When hexagonal GdPuH2I4 (space group No. 187) is calculated with r2SCAN+rVV10, the formation energy is -1.30 eV per atom.
We ran r2SCAN shifted to the HSE06 gap on Zn2Sc2O5 (space group R3m) and found that its onset of direct absorption at 1 per μm is 4.27 eV, its calculated onset above band gap is 0.01 eV, its onset of direct absorption at 10 per μm is 5.47 eV, its direct absorption at 589 nm is 0.00 per μm and its efficiency of an ideal solar cell 0.5 μm thick by direct absorption is 0.0 %.
When Sc4AsTe3 (space group I4/mmm) is calculated with r²SCAN, the interband ε2 (0.5 eV) is 27, the interband ε2 (0.75 eV) is 24, the interband ε2 (1 eV) is 7.8, the interband ε2 (1.25 eV) is 4.1, the interband ε2 (1.5 eV) is 3.9 and the interband ε2 (2 eV) is 3.5.
When C5H6AgN3O2 (space group Fdd2) is calculated with r2SCAN+rVV10, the electron effective mass is 4.40 electron masses.
We ran r²SCAN on BaRhV2O8 (space group P-3) and found that its volume is 14.4 Å³ per atom.
When monoclinic LiVTe2 (space group No. 12) is calculated with r²SCAN, the calculated band gap is 0.00 eV.
We ran r²SCAN on hexagonal Tc3Ir (space group No. 194) and found that its states at the Fermi level is 0.94 per eV per atom.
We ran r²SCAN on monoclinic Mg5Co (space group No. 12) and found that its volume is 19.7 Å³ per atom.
We ran r2SCAN+rVV10 on rhombohedral Na3Ag3CdBr8 (space group No. 166) and found that its formation energy is -1.09 eV per atom.
When tetragonal Sc2CuAu2ZnAl2 (space group No. 115) is calculated with r²SCAN, the colour CIELAB (L*) is 78, the colour CIELAB (a*) is 3, the colour CIELAB (b*) is 5 and the colour CIELAB (C*) is 6.
We ran r²SCAN on tetragonal Ba2MgAg4Ga3 (space group No. 115) and found that its nearest neighbours (Ag–Ga) is 2.67 Å, its nearest neighbours (Mg–Ag) is 2.77 Å and its nearest neighbours (Ba–Ag) is 3.55 Å.
We ran r²SCAN on ThMoB4 (space group Cmmm) and found that its elastic constant (C44) is 211 GPa, its elastic constant (C55) is 212 GPa and its elastic constant (C66) is 213 GPa.
When SrLaON (space group Pbcm) is calculated with r²SCAN, the hole mass (along c) is 0.37 m_e and the hole mass (along b) is 3.3 m_e.
When rhombohedral Sc6PuO12 (space group No. 148) is calculated with r²SCAN, the electron density of states mass is 15 m_e, the effective density of conduction states at 300 K is 1.4e+21 per cm³, the distance to the next conduction band of its spin is 0.00 eV, the distance to the conduction bottom of the other spin is 0.64 eV, the hole mass is 18 m_e and the hole density of states mass is 9.7 m_e.
We ran r²SCAN on TiMoNi6 (space group Pmm2) and found that its electrons per atom (filled shells, Ti 3d) is 3.0, its band centre from the Fermi level (filled shells, Ti 3d) is -2.61 eV, its electrons per atom (filled shells, Mo 4d) is 5.4, its band centre from the Fermi level (filled shells, Mo 4d) is -3.37 eV, its electrons per atom (filled shells, Ni 3d) is 8.8 and its band centre from the Fermi level (filled shells, Ni 3d) is -2.23 eV.
We ran HSE06 on trigonal CaZn7O8 (space group No. 156) and found that its calculated band gap is 2.82 eV.
We ran r²SCAN on monoclinic Zn2As2O7 (space group No. 15) and found that its formation energy is -1.48 eV per atom.
We ran r²SCAN on rhombohedral Th3AmO8 (space group No. 166) and found that its energy above hull is 21 meV/atom, its cohesive energy is 7.47 eV/atom, its density is 10.36 g/cm³ and its formation energy with spin-orbit coupling is -3.928 eV/atom.
We ran r²SCAN on FeSn (space group Pmma) and found that its calculated band gap is 0.00 eV. Experimentally, FeSn (P6/mmm) has a band gap of 0 eV (metallic, no gap).
We ran r2SCAN+rVV10 on rhombohedral RbIBrF (space group No. 160) and found that its electron mass (in the ab plane) is 1.3 m_e and its electron mass (along c) is 0.37 m_e.
We ran r2SCAN shifted to the HSE06 gap on rhombohedral NaSr3Be3(BO3)3F4 (space group No. 160) and found that its onset of direct absorption at 1 per μm is 7.81 eV, its calculated onset above band gap is 1.04 eV, its onset of direct absorption at 10 per μm is 8.68 eV, its direct absorption at 589 nm is 0.00 per μm and its efficiency of an ideal solar cell 0.5 μm thick by direct absorption is 0.0 %.
We ran r²SCAN on tetragonal Mn4FeNi15 (space group No. 123) and found that its states at the Fermi level per eV per atom of its element (Mn 3d) is 0.16, its states at the Fermi level per eV per atom of its element (Fe 3d) is 0.14 and its states at the Fermi level per eV per atom of its element (Ni 3d) is 0.39.
We ran r2SCAN shifted to the HSE06 gap on tetragonal Li6RuN4 (space group No. 137) and found that its refractive index at long wavelengths is 2.56, its electronic permittivity is 6.56, its refractive index at 589 nm is 3.88, its birefringence at long wavelengths is 0.315, its birefringence at 589 nm is 0.713 and its onset of direct absorption at 1 per μm is 1.81 eV.
We ran r²SCAN on tetragonal CrRh4AuGa2 (space group No. 123) and found that its shear modulus is 76.4 GPa, its Young's modulus is 204 GPa, its Poisson ratio is 0.34, its density is 11.8 g/cm³, its hydrostatic bulk modulus is 206 GPa and its universal anisotropy index is 1.1.